First-principles data

Rh₅Hf₂P (#55) by r²SCAN => volume 14.8 Å³/atom
BiSr₄Te₃ (#221) by r2SCAN+rVV10 => volume 37.5 Å³/atom
RhPtIn4 (P4/mmm) by r²SCAN => volume 21.5 Å³/atom
Zn₃AuPd₂ (#123) by r²SCAN => volume 14.5 Å³/atom
Ba8In2Ge (C2/m) by r²SCAN => volume 45.3 Å³/atom
YbPd3 (Pm-3m) by r²SCAN => volume 16.9 Å³/atom; vs observed: volume = 16.44 Å³/atom (diffraction)
FeScB₄ (#55) by r²SCAN => volume 8.6 Å³/atom
Cr4Ga2CN (P-3m1) by r²SCAN => volume 11.6 Å³/atom
Ba3Co2RuO9 (Cm) by r2SCAN+U => volume 13.2 Å³/atom
antiferroelectric NaCN by r²SCAN => volume 15.7 Å³/atom
ZnMn₂ (#139) by r²SCAN => volume 14.3 Å³/atom
CaSe (#160) by r2SCAN+rVV10 => volume 26.1 Å³/atom
AlAgCa₄ (#123) by r²SCAN => volume 31.1 Å³/atom
GaSr₂Si (#38) by r²SCAN => volume 29.4 Å³/atom
RbIBr₃ (#59) by r2SCAN+rVV10 => volume 36.4 Å³/atom
RbMgPuTe3 (P21/m) by r2SCAN+rVV10 => volume 37.9 Å³/atom
Pt₃Co₂Ti₄ (#164) by r²SCAN => volume 14.8 Å³/atom
CaPdAg2 (Cmcm) by r²SCAN => volume 20.5 Å³/atom
MnAgH₂Cl₈ (#12) by r2SCAN+U+rVV10 => volume 21.6 Å³/atom
YZn6Ga6 (Immm) by r²SCAN => volume 16.6 Å³/atom
Zn₅Cu₄Pd (#123) by r²SCAN => volume 12.8 Å³/atom
SnMnRbBr₅ (#15) by r2SCAN+U+rVV10 => volume 36.0 Å³/atom
Sn₃PdSc₃ (#12) by r²SCAN => volume 22.3 Å³/atom
Ag₄PdCa (#216) by r²SCAN => volume 19.2 Å³/atom
GaAu₂Sr₂ (#12) by r²SCAN => volume 26.4 Å³/atom
Sr2MnRh3Sn4 (P-4m2) by r²SCAN => volume 22.7 Å³/atom
Pd₃Ni₂Ti₄ (#12) by r²SCAN => volume 14.4 Å³/atom
GaZnNi (#38) by r²SCAN => volume 14.8 Å³/atom
ordered LiHg₀.₂Cd₀.₈ (#123) by r²SCAN => volume 17.8 Å³/atom
Au₂Mg₈Ge (#71) by r²SCAN => volume 19.5 Å³/atom
KFr₃H₄ (#65) by r2SCAN+rVV10 => volume 30.4 Å³/atom
Sc2ZrCo2 (C2/c) by r²SCAN => volume 17.8 Å³/atom